First-principles data

Formula & Symmetry & System & Functional & Remark & Result & measured \\
\hline
Co1 Ga8 Gd2 & P4/mmm & - & PBE+U & - & largest local spin magnetic moment μ$_{spin}$ 6.910 Bohr magnetons & - \\
lanthanum tritelluride (LaTe$_3$) & Cmcm & +2% [010] uniaxial strain & DFT (LDA) & - & computed band gap 0.00 eV & unstrained LaTe3 (Cmcm): band gap = 0 eV (a metal, no gap) \\
Cd1 H4 Mg1 O4 & - & atomically thin sheet, biaxial strain ε$_∥$ = +4% & DFT-PBEsol & - & average electron effective mass 0.50 mₑ & - \\
F6 Pd1 Rb2 & Fm$\bar{3}$m & - & DFT-r2SCAN & - & formation enthalpy -2.35 eV per atom & - \\
Fe1 Ir1 & R$\bar{3}$m & +3% (0001) biaxial strain & DFT-PBEsol & doubtful: the average over energy may be far from the value at the Fermi level itself, and can even change the other way & DOS within ~0.4 eV of E$_F$ 0.964 states/eV per atom & - \\
Al2PAs & R3m & at 2 GPa & PET-OMAD-S (machine-learned potential) & - & atomic volume 21.1 A^3/atom & - \\
BaAl2ZrO6 & P4/mmm & - & DFT-PBE & - & formation enthalpy -2.80 eV per atom & - \\
Al1 Ga1 N4 Y2 & P2/m & - & DFT-PBEsol & - & average distance from the Ga site to its 6 nearest neighbors 2.205 Å & - \\
indium monotelluride (InTe) & P6$_3$/mmc & - & r2SCAN+D3(BJ) & - & D$_{calc}$ 5.574 g/cm3; mean distance to the closest neighbouring atom 2.814 Å; unit cell dimension a 4.313 Å; c lattice constant 17.93 Å; average distance from the Te site to its 3 nearest neighbors 2.847 Å & InTe (I4/mcm): density = 6.29 g/cm³ (298 K) \\
ordered In$_{0.5}$Ga$_{0.5}$S & P$\bar{6}$m2 & - & PBEsol+D3(BJ)-ATM & - & formation enthalpy -0.64 eV per atom & - \\
ordered GeS$_{0.2}$Te$_{0.8}$ & I4/mmm & pressure: 1.5 GPa & PET-MAD-S 1.6 (machine-learned potential) & - & atomic volume 24.7 A^3/atom & - \\
Nb1 O6 Pb1 V1 & R3 & - & PBE+U & - & unit cell dimension a 10.35 Å; c lattice constant 12.06 Å & - \\